Computed values

PET-OMat-S+D3(BJ) (machine-learned potential) run on trigonal Te [P3_121, No. 152] (remark: without LO-TO splitting) finished: top optical phonon = 134 cm-1; vs experimental value: highest zone-centre phonon 142 cm⁻¹ (Raman)
PET-OMat-S (machine-learned potential) run on Te3MoO12 [Cmmm, No. 65] (remark: without LO-TO splitting) finished: top optical phonon = 874 cm-1
DFT (PBE) run on CaMg2Sb2 [P-3m1, No. 164], uniaxial strain ε = +1% along [11-20] (remark: without LO-TO splitting) finished: top optical phonon = 239 cm-1
PET-OMat-S (machine-learned potential) run on ordered Hg0.5Zn0.5Te [P-4m2, No. 115], biaxially strained by +3% in the (110) plane, cell otherwise fixed (remark: without LO-TO splitting) finished: top optical phonon = 146 cm-1
MACE-MPA-0 (machine-learned potential) run on LuAl5 [P6/mmm, No. 191] (remark: without LO-TO splitting) finished: top optical phonon = 381 cm-1
DFT (r2SCAN) run on wurtzite CdSe [P63mc], +2.4% biaxial strain in the (0001) plane (remark: without LO-TO splitting) finished: top optical phonon = 181 cm-1
PET-MAD-S 1.6 (machine-learned potential) run on rock salt AgI (remark: without LO-TO splitting) finished: top optical phonon = 50 cm-1; vs experimental value: AgI (P63mc): highest zone-centre phonon 112 cm⁻¹ (nanostructure, Raman scattering)
SevenNet-0 (machine-learned potential) run on AgAuSn8 [C222] (remark: doubtful: it relaxed to a cell whose proportions differ from the given one's by over 8%; without LO-TO splitting) finished: top optical phonon = 112 cm-1